Formula & Symmetry & Case & Theory & Atomic volume [A^3/atom] & experiment \\
\hline
CaF2 & Fm-3m & - & SCAN & 13 & volume 13.58 Å³/atom (diffraction) \\
rock-salt LuS & No. 225 & - & PW91 & 20 & volume 18.85 Å³/atom (diffraction) \\
Ti3P2S3 & No. 189 & -1.5% biaxial strain in the (0001) plane & PBEsol & 16 & - \\
Ti2VCN2 & Imm2 & - & PET-OMAD-S (machine-learned potential) & 9 & - \\
AgCo3Ti2 & No. 166 & - & EAM (force field) & 14 & - \\
Zn3CdSe2Te2 & No. 6 & - & LDA & 26 & - \\
beta-Si3N4 & No. 176 & +2.4% uniaxial strain along [1-100] & GFN1-xTB (tight binding) & 11 & unstrained Si3N4 (P63/m): volume 10.40 Å³/atom (295 K, diffraction) \\
RuZrBa2O6 & No. 225 & -2% biaxial strain in the (001) plane & PBE & 14 & - \\
Sn2CdMgPbS5 & No. 107 & - & PBE & 24 & - \\
AuNi2Ir & No. 47 & at 1.5 GPa & SevenNet-0 (machine-learned potential) & 13 & - \\
Tc2ThSi2 & No. 139 & - & SevenNet-l3i5 (machine-learned potential) & 18 & - \\
SnZn2GeO6 & No. 146 & -1.6% biaxial strain in the (0001) plane & rigid-ion Morse (force field) & 10 & - \\
GeSi2O6 & No. 21 & - & rigid-ion Morse (force field) & 15 & - \\
Sn3TiSe8 & No. 164 & - & PBE+D3(BJ) & 24 & - \\
CrMoNb3N5 & No. 156 & at 3 GPa & PBEsol & 10 & - \\
Zn2NaGe2 & No. 139 & +2% uniaxial strain along [001] & r²SCAN & 19 & - \\
NiCo2RuSi8 & No. 160 & -2% uniaxial strain along [0001] & PBE & 13 & - \\
GeSi3 & No. 160 & +1.5% biaxial strain in the (0001) plane & PBE & 22 & - \\
Bi2NbTa & No. 8 & - & r²SCAN & 23 & - \\
AlGa2N3 & No. 156 & - & LDA & 11 & - \\
LiNaTe2 & No. 194 & at 1.5 GPa & PBEsol & 27 & - \\
SnGe3Si2N8 & No. 6 & - & MACE-MPA-0 (machine-learned potential) & 13 & - \\
MoWNb & No. 156 & - & PBE & 17 & - \\
Pb3SnTi2O9 & Cmmm & - & MACE-MPA-0+D3(BJ) (machine-learned potential) & 13 & - \\